{"compound": "Zr2PbBaO6", "space_group": "#25", "system": "+3% biaxial strain in (001), no Poisson relaxation", "method": "HSE06@PBE", "calculated lowest direct bandgap [eV]": 4.647}
{"compound": "Ni3PtSiGe3", "space_group": "#6", "method": "SCAN", "electronic density of states near the Fermi level (within about 0.2 eV) [states/eV per atom]": 0.334}
{"compound": "TaLaN2O", "space_group": "#69", "system": "under uniaxial strain of +2% in the [010] direction", "method": "r²SCAN", "remark": "doubtful", "directionally averaged hole effective mass (harmonic mean) [m_e]": 1.987}
{"compound": "Fe2PBr", "space_group": "P4mm", "system": "no spin", "method": "PBE+D3(BJ)", "a [angstrom]": 3.662, "lattice parameter c [angstrom]": 5.043, "density [g/cm³]": 5.465, "⟨d_NN⟩ [angstrom]": 2.208}
{"compound": "zinc-blende BP", "space_group": "F-43m", "system": "-3% biaxial strain in the (001) plane", "method": "DFT-LDA", "remark": "without LO-TO splitting", "highest-frequency Γ mode without LO–TO splitting [cm-1]": 866, "measured": "unstrained BP (zinc blende, F-43m): highest zone-centre phonon = 794 cm⁻¹ (300 K, Raman scattering)"}
{"compound": "WGeSiO6", "space_group": "#3", "method": "GGA-PBE", "cell volume per atom [Å³ per atom]": 16.5}
{"compound": "ReWS4", "system": "two-dimensional structure", "method": "MS2", "remark": "doubtful: the cell may not be fully relaxed", "workfunction [eV]": 4.29}
{"compound": "Al4Ni3Pt", "space_group": "#146", "system": "under uniaxial strain of +0.5% in the [0001] direction", "method": "GGA-PBEsol", "avg. transverse strain ε_T [%]": -0.162}
{"compound": "W2AlLiO8", "space_group": "#3", "method": "GGA-PBE", "cell volume per atom [Å³ per atom]": 10.6}
{"compound": "GaScO3", "space_group": "#155", "system": "under biaxial strain of +2.4% in the (0001) plane", "method": "GGA-PBE", "a [angstrom]": 5.325, "lattice parameter c [angstrom]": 13.81, "density [g/cm³]": 4.779, "⟨d_NN⟩ [angstrom]": 2.039, "minimum first-shell coordination distance d_min of O [angstrom]": 2.015, "longest O–neighbour distance in the first coordination sphere [angstrom]": 2.243}
{"compound": "cubic CsPbBr3", "space_group": "Pm-3m", "system": "at 0.5 GPa", "method": "HSE", "calculated lowest direct bandgap [eV]": 2.243}
{"compound": "TaHfSe4", "system": "two-dimensional structure, in-plane strain: -2%, biaxial", "method": "WC", "workfunction [eV]": 5.02}
{"compound": "CoBC", "space_group": "P-6m2", "method": "DFT-LDA", "cell volume per atom [Å³ per atom]": 7.3}
{"compound": "ordered Ga0.5Al0.5Sb", "space_group": "#12", "method": "GGA-PBE", "remark": "without LO-TO splitting", "highest-frequency Γ mode without LO–TO splitting [cm-1]": 246}
{"compound": "VW2Ti3N6", "space_group": "#38", "system": "at 2 GPa", "method": "GGA-PBE", "longest N–neighbour distance in the first coordination sphere [angstrom]": 2.179, "volumetric strain [%]": -0.646}
{"compound": "WMoN2", "space_group": "P3m1", "method": "GGA-PBEsol", "a [angstrom]": 2.836, "lattice parameter c [angstrom]": 11.41, "density [g/cm³]": 12.87, "⟨d_NN⟩ [angstrom]": 2.147, "minimum first-shell coordination distance d_min of W [angstrom]": 2.123, "longest W–neighbour distance in the first coordination sphere [angstrom]": 2.231}